First-principles data

[v2-sregTM] Mn2Mo3Pt2Ni3 (P4/mmm): net magnetic moment = 0.82 μB/atom
[DFT-PBEsol] orthorhombic AgAl₅ (#51): lowest optical phonon at the zone centre (negative if imaginary) = 65.70 cm⁻¹
[DFT-PBEsol] orthorhombic NiPt₄Ag₅ (#47): volume = 15.3 Å³/atom
[hybrid DFT (HSE06)] In6PAs5 (R3): calculated smallest direct gap = 0.629 eV, median energy of the optical transitions = 4.246 eV
[DFT (r2SCAN)] MgGa2Te4 (Aem2): mean electron effective mass = 0.27 m_e
[vdW-DF3-opt1] wurtzite HgSe (P63mc): formation energy = -0.13 eV/atom; vs measured: HgSe (α, F-43m): formation enthalpy -58 kJ/mol (298 K, average of high-temperature measurements, third law vapour pressure)
[DFT-PBEsol] tetragonal Li₅PO (#123): mean electron effective mass = 0.49 m_e
[AM05] tetragonal In₂Cu₂NiAuTi₂ (#115), with the lattice vectors of Zr₂AuNiCu₂In₂: density of states within about 0.2 eV of the Fermi level = 0.374 states/eV per atom
[MACE-MPA-0 (machine-learned potential)] cubic GaCoFeRu (#216): bulk modulus = 209 GPa
[DFT (r2SCAN)] tetragonal FeTa₄P (#124): calculated band gap = 0.00 eV
[rev-vdW-DF2] trigonal Sn₄HfS₈Se₂ (#156): volume = 23.4 Å³/atom
[MACE-MPA-0 (machine-learned potential)] orthorhombic Al₂Zn₂FeMn₃ (#69): bulk modulus = 123 GPa
[B3LYP] rhombohedral Zn₂GeO₄, ε_[0001] = -3%, uniaxial: volume = 13.6 Å³/atom; vs measured: unstrained Zn2GeO4 (R-3): volume 13.41 Å³/atom (diffraction)
[MACE-MPA-0 (machine-learned potential)] hexagonal Ag₄Mg₆Ba (#187), +4.5% shear, axes [112̄0] and [0001]: energy relative to the unstrained cell = 3.483 meV/atom, shear stress = 1.060 GPa
[SCAN+rVV10] NiRe2O8 (P-3), spins up-up-down: net magnetic moment = 0.06 μB/atom
[PET-OMAD-S+D3(BJ) (machine-learned potential)] triclinic C₁₃H₁₆Ru (#2), external pressure of 8 GPa: volume = 6.2 Å³/atom; vs measured: C13H16Ru (P-1) at ambient pressure: volume 8.54 Å³/atom (100 K, diffraction)